Calculated properties

At the vdW-DF-C09 level, Al2NiTa (space group I-4m2, #119) shows a DOS at the Fermi level of 0.755 states/eV per atom and an average Fermi velocity of 3.300 10⁵ m/s.
According to AM05, BaGeZr2O6 (space group Pmm2) has an electron effective mass m* of 1.07 mₑ.
At the DFT (PBE) level, AlAs4Ga2In (space group R3m, #160) (-1% uniaxial strain along [0001]) shows a mean atomic volume of 25.0 Å3/atom.
According to PET-MAD-S 1.6 (machine-learned potential), S5TaV (space group Pmm2, #25) has a lowest optical-branch frequency at the BZ center (negative for an imaginary mode) of 30.31 cm⁻¹.
According to PET-MAD-S 1.6 (machine-learned potential), AsMgO6V (space group Cm, #8) (-0.75% uniaxial strain along [001]) has a mean atomic volume of 12.3 Å3/atom.
In the lab, NbN (Fm-3m) shows a plasma energy of 10.6 eV (film, ellipsometry). According to AM05, WC-type niobium nitride (at 12 GPa) (remark: doubtful) has a free-carrier plasma energy in the ab plane of 1.892 eV.
According to DFT (PBE), GaAl7N8 (space group P3m1) (-0.75% biaxial strain in the (0001) plane) has a length of lattice vector a of 3.116 Å, a unit-cell parameter c of 20.27 Å, a ρ_calc of 3.611 g/cm^3, a mean nearest-neighbor separation of 1.900 Å, a minimum first-shell distance around Al of 1.895 Å and a d_max from Al to its first coordination shell of 1.911 Å.
According to GFN1-xTB (tight binding), As4In5N (space group R3m, #160) (+4.5% shear strain between [0001] and [1-100]) (remark: doubtful: the cells may differ in a second way, such as a distortion that only some of them made, so their differences needn't come from the stated change) has a strain-induced change in total energy of -0.076 meV/atom and a shear stress component of 0.390 GPa.
At the DFT (PBEsol) level, RhNi5Cu2Al8 (space group Cmmm) shows a heat of formation of -0.61 eV/atom.
According to GFN1-xTB (tight binding), Al3InP4 (space group Pm, #6) has a mean atomic volume of 22.7 Å3/atom.
At the DFT (PBEsol) level, Sr2BiNbO6 (space group P4/mmm) shows a mean density of states in a window of roughly ±0.2 eV centred on EF of 0.133 states/eV per atom.
At the r2SCAN+rVV10 level, AuLi2Pd (space group Fm-3m, #225) shows a mean atomic volume of 13.4 Å3/atom.
At the HSE06@PBE level, HfS4Zr (space group Pc, #7) shows a theoretical minimum direct band gap of 2.374 eV.
At the MACE-MPA-0 (machine-learned potential) level, NiPdRuSi6 (space group P3m1, #156) (remark: without LO-TO splitting) shows an ω_max(Γ) of 324 cm⁻¹.
According to MACE-MPA-0 (machine-learned potential), Mg2ScTa (space group Pmm2, #25) has a mean atomic volume of 20.6 Å3/atom.
As measured, CsAu (Pm-3m) at ambient pressure has an optical gap of 2.6 eV (optical absorption). At the DFT-LDA level, CsCl-type cesium auride (space group Pm-3m, #221) (at 4 GPa) shows a theoretical band-gap energy of 0.68 eV.